Simulation summary

In experiments on BeTe (F-43m), the smallest direct gap is 4.1 eV (zinc blende, 300 K, optical reflection). We ran PBE on BeTe [F-43m] and found that its calculated smallest direct gap is 3.674 eV. When Ta₂TiC₃ [P-3m1, trigonal] is calculated with PBE, the density of states within about 0.2 eV of the Fermi level is 0.324 states/eV per atom. We ran mBJ on NaNCO [R3m, rhombohedral] (-0.75% biaxial strain in the (0001) plane) and found that its calculated smallest direct gap is 7.606 eV. We ran PBEsol on NaN₃ [R-3m, rhombohedral] (+3% uniaxial strain along [11-20]) (remark: doubtful: the cells may differ in a second way, such as a distortion that only some of them made, so their differences needn't come from the stated change) and found that its calculated band gap is 3.99 eV. We ran WC on rock-salt LaTe [Fm-3m] (-4.5% biaxial strain in the (111) plane, other dimensions held) and found that its density of states within about 0.2 eV of the Fermi level is 0.592 states/eV per atom and its mean Fermi velocity is 7.125 10⁵ m/s. We ran PBEsol on CsKCl2 [P4/mmm] and found that its bulk modulus is 16 GPa. When fluorite-type CoSi₂ is calculated with vdW-DF-cx, the density of states within about 0.2 eV of the Fermi level is 0.349 states/eV per atom and the mean Fermi velocity is 7.399 10⁵ m/s. Experimentally, unstrained AlSb (F-43m) has a volume of 28.86 Å³/atom (diffraction). When B3 AlSb (+1.5% uniaxial strain along [001]) is calculated with SCAN, the volume is 29.6 Å³ per atom. When Nb3Ga (Pm-3n) is measured, the band gap is 0 eV (A15, a metal, no gap). We ran r2SCAN+SOC on A15 Nb3Ga [Pm-3n] and found that its calculated band gap is 0.00 eV. In experiments on LiAlSi (F-43m) at ambient pressure, the volume is 17.38 Å³/atom (diffraction). We ran LDA on LiAlSi [F-43m, cubic] (at 7.5 GPa) and found that its volume is 15.1 Å³ per atom. We ran PET-OMAD-S (machine-learned potential) on Ga₂AlAs₃ [I-4m2, tetragonal] and found that its bulk modulus is 65 GPa. When hcp Zn [P63/mmc] is calculated with PBEsol (remark: doubtful), the mean Fermi velocity is 14.91 10⁵ m/s. When AgAuSn [I4/mmm] is calculated with PET-OMAD-S (machine-learned potential), the formation energy is -0.13 eV per atom. We ran SevenNet-l3i5 (machine-learned potential) on ordered Mg₀.₅Zn₀.₅Se [R-3m, rhombohedral] and found that its volume is 20.2 Å³ per atom. In the lab, CdSe (sphalerite, F-43m) at ambient pressure shows a band gap of 1.7 eV (300 K, direct). When zinc-blende CdSe (at 1 GPa) is calculated with HSE06, the calculated band gap is 1.28 eV. Experiment gives ZrO2 (phase not stated) a band gap of 5.8 eV (indirect). When anatase-type ZrO2 [I41/amd] is calculated with GW (G0W0@PBE), the calculated band gap is 5.65 eV. We ran PBEsol on BaCd [Pm-3m, cubic] and found that its density of states within about 0.2 eV of the Fermi level is 0.707 states/eV per atom, its mean Fermi velocity is 6.327 10⁵ m/s, its Drude plasma energy (mean over directions) is 4.667 eV and its resistivity times mean free path, ρλ (mean over directions) is 15.17 10⁻¹⁶ Ω m². We ran PBEsol on LiPtIn₂ [Fm-3m, cubic] (remark: without LO-TO splitting) and found that its highest zone-center phonon frequency is 306 cm⁻¹. When NbWMo2 [Cmmm] is calculated with PBEsol, the resistivity at 300 K is 4.8 μΩ cm. When delta-Al₃Ni₂ [P-3m1, trigonal] (+3% uniaxial strain along [0001], other dimensions held) is calculated with PBEsol, the mean distance to the nearest neighbour is 2.449 Å, the shortest distance from Ni to its first shell of neighbours is 2.424 Å and the longest distance from Ni to its first shell of neighbours is 2.735 Å. We ran PBEsol on TiTaC [R3m, rhombohedral] and found that its bulk modulus is 198 GPa. When TiSiO₄ [Cmmm, orthorhombic] is calculated with PBEsol, the formation energy is -2.92 eV per atom. When C [R-3m, rhombohedral] (-2.4% biaxial strain in the (0001) plane) is calculated with LDA, the energy relative to the unstrained cell is 44.37 meV/atom and the mean in-plane stress, positive in tension is -34.56 GPa. We ran PBEsol on rock-salt MgS [Fm-3m] and found that its shear modulus (Hill average) is 55.18 GPa, its Young's modulus (Hill average) is 134.3 GPa, its elastic constant C11 is 154.4 GPa, its elastic constant C12 is 41.51 GPa, its elastic constant C44 is 54.37 GPa and its Poisson's ratio (Hill average) is 0.217.